DFT results

r²SCAN+U predicts that magnesium dititanate (MgTi2O5) (space group C2/c, No. 15) has a density of 3.93 g/cm³ and an energy above competing phases of 22 meV/atom. Experiment gives MgTi2O5 (Cmcm) a density of 3.58 g/cm³.
r2SCAN predicts that the (10-11) surface plane of V2GaN (space group P63/mmc, No. 194) has a surface energy of 1.8 J/m².
HSE06 gives AgCrF4 (space group P21/c, No. 14) a calculated band gap of 4.1 eV.
optB86b-vdW gives alpha-platinic oxide (space group P-3m1, No. 164) a formation energy of -0.6 eV per atom. Measurements on PtO2 (phase not stated) find a formation enthalpy of -134 kJ/mol (298 K).
r²SCANh predicts that Mg7Hg8SnSi16As32 (space group I-4) has a magnetic moment of 0.0 μB per atom.
r2SCAN gives the (100) surface plane of ZrAuGa2 (space group P4/mmm, No. 123) a surface energy of 1.5 J/m².
HSE06 gives wurtzite beryllium monoxide (space group P63mc, No. 186) a calculated band gap of 9.6 eV. Experiment gives BeO (P63mc) a band gap of 10.59 eV (ground-state structure, not zinc-blende; at Γ).
r2SCAN gives Sr3Ag2Ge3 (space group Cmcm, No. 63) a magnetic moment of 0.0 μB per atom.
r²SCAN+rVV10 predicts that TlSbP2S6 (space group P21) has a calculated band gap of 2.1 eV. Measurements on it find a band gap of 2.34 eV (powder, diffuse reflectance).
HSE06 gives erbium stannate (Er2Sn2O7) (space group Fd-3m, No. 227) (remark: 4f levels left out) a calculated least direct gap of 4.52 eV.
the study of adsorption in HSE06+D4 (starting from r²SCAN's structures) gives the (102) surface plane of lanthanum copper oxytelluride (LaCuOTe) (space group P4/nmm, No. 129) (remark: at this coverage) an adsorption energy of H by HSE06+D4 of 0.81 eV.
r²SCAN+rVV10 gives MnAl2Si (space group P21/c, No. 14) a magnetic moment of 0.0 μB per atom.
r2SCAN gives an interstitial H atom in SrAuIn (space group Pnma, No. 62) a binding energy of one added H atom of -0.02 eV, a volume that one added H atom takes up of 2.9 Å³ and a change of the cell's net moment with one H atom added of 0.00 μB.
r²SCAN+U gives Zn2CoTeO6 (space group C2/c, No. 15) a calculated band gap of 1.5 eV.
r2SCAN gives a dilute Mo solute in Ti2GeSi3 (space group C2221) a heat of solution of Mo of -1.22 eV, a heat of solution of Mo at saturation of 0.09 eV and a change of volume by one atom of Mo of -3.0 Å³.
r2SCAN gives Ta8B11 (space group Imm2, No. 44) a shear modulus of 230 GPa and a Young's modulus of 551 GPa.
G0W0@r²SCAN predicts that cubic strontium metagermanate (start: r²SCAN) has a least direct gap by G0W0 from r2SCAN of 3.48 eV and an excess of the least direct gap over the band gap by G0W0 from r2SCAN of 0.74 eV. In the lab, it shows a smallest direct gap of 3.5 eV (cubic perovskite).
PET-MAD, on structures that it relaxed and DFT didn't predicts that the (11-2) surface plane of Hf4CuGe4 (space group C2/m, No. 12) (remark: on (11−2), O next to Hf, H to Ge and Hf) has a barrier to splitting adsorbed H2O by a learned potential, which relaxed the structures of 0.62 eV and a transition-state energy for splitting H2O by a learned potential, which relaxed the structures of -0.50 eV.
r2SCAN gives FeBe3Cd4Sn8P16 (space group I-4) a bulk modulus of 71 GPa.
PBEsol predicts that LiFeP (space group P4/nmm, No. 129) has a bulk modulus of 83 GPa.
the study of adsorption in HSE06+D4 (starting from r²SCAN's structures) gives the (10-11) surface plane of Ni2As (space group P-62m, No. 189) an adsorption energy of C by HSE06+D4 of 2.472 eV, an adsorption energy of CH3 by HSE06+D4 of 0.31 eV and an adsorption energy of C less that of CH3 by HSE06+D4 of 2.16 eV.
r2SCAN predicts that Er4CuS3 (space group Cmmm, No. 65) has a density of 8.30 g/cm³, an energy above competing phases of 37 meV/atom and a states at Fermi level of 0.57 per eV per atom.
r2SCAN predicts that the (11-22) surface plane of Nb5Ge3B (space group P63/mcm, No. 193) has a surface energy of 2.1 J/m².
RPA on RPBE's orbitals, for r²SCAN's lowest face gives D022 VNi3 (space group I4/mmm, No. 139) a surface energy by the RPA of 2.61 J/m².